| compound | space group | system | functional | remark | result | measured |
|---|---|---|---|---|---|---|
| ZnCd2Al3Bi3Te3 | Cm | - | SevenNet-0 (machine-learned potential) | - | lowest optical phonon at the zone centre (negative if imaginary) 36.16 cm⁻¹ | - |
| Sc3As2S | P-3m1 | - | PET-OMAD-S (machine-learned potential) | - | shear modulus (Hill average) 55.20 GPa; Young's modulus (Hill average) 137.1 GPa; elastic constant C11 157.3 GPa; elastic constant C12 44.95 GPa; elastic constant C13 63.09 GPa; elastic constant C33 140.5 GPa | - |
| stannite-type Cu₂ZnSnS₄ | - | uniaxial strain ε = +1.5% along [100] | DFT-r2SCAN | without LO-TO splitting | highest zone-center phonon 347 cm⁻¹ | unstrained Cu2ZnSnS4 (I-4): highest zone-centre phonon 352 cm⁻¹ (single crystal, polarised Raman scattering) |
| ZnPd₂Cu | Fm3̄m | using the MgPd₂Cu cell parameters | DFT-r2SCAN | - | density of states within about 0.2 eV of the Fermi level 0.172 states/eV per atom; mean Fermi velocity 9.765 10⁵ m/s | - |
| Ag₂HgGeTe₄ | I4̄2m | +1.5% biaxial (100) strain at constant perpendicular cell length | DFT-PBEsol | - | lowest optical phonon at the zone centre (negative if imaginary) 26.98 cm⁻¹ | - |
| La₃AuAl₃Si₂ | P6̄2m | - | DFT-HSE06 | - | lowest optical phonon at the zone centre (negative if imaginary) 56.48 cm⁻¹ | - |
| In₂Sn₂BiSb | P4̄m2 | - | r²SCAN+rVV10+SOC | - | volume 32 Å³ per atom | - |
| ZnO | - | +1.6% biaxial (101̄0) strain at constant perpendicular cell length | DFT-r2SCAN | - | calculated smallest direct gap 1.144 eV | unstrained ZnO (P63mc): band gap 3.2 eV (300 K) |
| FrGaO₂ | I4̄2d | -3.6% biaxial strain parallel to (001) | DFT-r2SCAN | - | calculated smallest direct gap 3.633 eV | - |
| TlInH₂S₂ | P1̄ | - | r²SCAN+D3(BJ) | - | mean electronic relative permittivity 4.907; long-wavelength refractive index (mean over directions) 2.215 | - |
| ordered Mg₀.₅Hg₀.₅S | R3m | - | PBEsol+D3(BJ) | - | hole mass (harmonic mean over directions) 0.281 m_e; shear modulus (Hill average) 13.71 GPa; Young's modulus (Hill average) 38.37 GPa; elastic constant C11 90.71 GPa; elastic constant C12 57.83 GPa | - |
| W₅TiN₆ | P6̄m2 | - | MACE-MPA-0 (machine-learned potential) | - | volume 10 Å³ per atom | - |